[DFT-PBEsol] RbAu3Se2 [P-3m1]: lowest optical phonon frequency at Γ (imaginary shown as negative) = 36.10 1/cm, average electronic part of the relative permittivity = 7.463, long-wavelength refractive index n∞ averaged over polarisation directions = 2.732
[PET-MAD-S 1.6 (machine-learned potential)] Pb4C3Ge [Amm2, No. 38]: lowest optical phonon frequency at Γ (imaginary shown as negative) = 35.53 1/cm
[RPBE] NbNO [I4_1md, No. 109], at 16 GPa: hole eff. mass (directional harmonic avg.) = 0.462 mₑ
[DFT-PBE] Al2PSb [R3m, No. 160], -2% biaxial strain in the (0001) plane: V/N = 24.5 A^3/atom
[DFT-PBEsol] NbFeBa2O6 [P4/mmm, No. 123], +1.5% biaxial strain in the (001) plane (remark: not the ground state): magnetic moment = 0.41 μ_B/atom
[DFT-PBEsol] Pb2HfRuO6 [Fm-3m], +0.75% uniaxial strain along [110]: mass per unit volume = 10.13 g cm⁻³, ⟨dNN⟩ = 2.144 Å, shortest Ru nearest-neighbour distance = 1.961 Å, maximum distance from Ru to its first-shell neighbors = 1.966 Å, average Poisson strain = -0.250 %
[DFT (LDA)] ScBSb2 [P3m1]: theoretical band-gap energy = 0.00 eV
[DFT-PBE] AlLaO3 [P6_3/mmc, No. 194] (remark: doubtful: it includes the strain energy of another functional's geometry): E − E(I4/mcm) = 220.4 meV atom⁻¹
[HSEsol] TaYO4 [P-4m2, No. 115], at 2 GPa: theoretical min. direct gap = 4.279 eV [expt.: TaYO4 (C2/c) at ambient pressure: band gap 5.0 eV (transmittance)]
[HSE06@PBE] Al2AsSb [R3m, No. 160]: theoretical band-gap energy = 0.96 eV
[DFT-PBE] CsCl-type InPd: density of states within about 0.2 eV of the Fermi energy = 0.393 states/eV per atom, average Fermi velocity = 9.509 10⁵ m/s
[DFT (LDA)] rock-salt TiN: density of states within about 0.2 eV of the Fermi energy = 0.406 states/eV per atom, average Fermi velocity = 7.254 10⁵ m/s
[DFT (LDA)] Sn4Pt [Ccce, No. 68], +1.5% biaxial strain in the (001) plane: density of states within about 0.2 eV of the Fermi energy = 0.351 states/eV per atom, elastic strain energy = 4.056 meV atom⁻¹, average of the two in-plane principal stresses (tension taken as positive) = 1.937 GPa
[AM05] InYAl2N4 [Cm]: hole eff. mass (directional harmonic avg.) = 1.587 mₑ
[DFT-PBE] GaB2N2Sb [P3m1, No. 156]: density of states within about 0.2 eV of the Fermi energy = 0.148 states/eV per atom
[DFT-PBEsol] Nb2HfN3 [P4/mmm, No. 123], at 4.5 GPa: V/N = 10.6 A^3/atom
[SevenNet-0 (machine-learned potential)] Hf2SiN4 [R3m, No. 160] (remark: doubtful: it relaxed to a cell whose proportions differ from the given one's by over 8%): V/N = 11.8 A^3/atom
[DFT-r2SCAN] W2TiVO8 [Pmmm], +3.6% shear strain between [010] and [001] (remark: doubtful): shear stress σs = 1.913 GPa
[DFT (LDA)] Bi2SbGaTe6 [Cm], +1.5% biaxial strain in the (100) plane (remark: doubtful): density of states within about 0.2 eV of the Fermi energy = 0.130 states/eV per atom
[WC] SrInVO4 [I4mm], at 7.5 GPa (remark: doubtful: the cells may be in different spin or electronic states, so their differences needn't come from the stated change): density of states within about 0.2 eV of the Fermi energy = 0.372 states/eV per atom
[PBE+D3(BJ)] InSb3Se2Te4 [R3m, No. 160]: formation energy = -0.21 eV/atom
[MACE-MPA-0 (machine-learned potential)] SnMnNSb [P3m1, No. 156]: Hill shear modulus = 8.12 GPa, modulus of elasticity (Hill average) = 23.06 GPa, C11 = 65.36 GPa, C12 = 41.88 GPa, C13 = 37.66 GPa, C33 = 62.30 GPa
[HSE06@PBE] W3MoS7Te, sheet, -2.4% biaxial strain in its plane: theoretical band-gap energy = 2.26 eV
[DFT-r2SCAN] Ga6P2AsSb3 [Pmm2, No. 25]: theoretical band-gap energy = 0.49 eV
[DFT-PBEsol] CdBr2, sheet: CBM effective mass = 0.46 mₑ
[DFT-PBEsol] Ti2CdNiO6 [R3, No. 146], on the lattice of NiZnTi2O6 (remark: doubtful): CBM effective mass = 4.06 mₑ
[HSE06@PBE] Al2SeS [Pmn21]: theoretical min. direct gap = 2.576 eV
[SevenNet-0 (machine-learned potential)] ZnMgNF [P-6m2, No. 187], -3% biaxial strain in the (0001) plane: elastic strain energy = 18.38 meV atom⁻¹, average of the two in-plane principal stresses (tension taken as positive) = -8.390 GPa
[PET-OMat-S (machine-learned potential)] hcp Au, -1.6% biaxial strain in the (11-20) plane (remark: without LO-TO splitting): ω_max(Γ) = 140 1/cm
[DFT-PBE] TaWNbSi6 [I4mm, No. 107]: formation energy = -0.40 eV/atom
[DFT (LDA)] NbTaY2O8 [Pnc2, No. 30]: hole eff. mass (directional harmonic avg.) = 2.751 mₑ
[DFT (LDA)] Zn5CdO6 [Cm, No. 8], +1.2% biaxial strain in the (100) plane: maximum distance from O to its first-shell neighbors = 2.160 Å, relative change in the (100) interplanar spacing = -1.160 %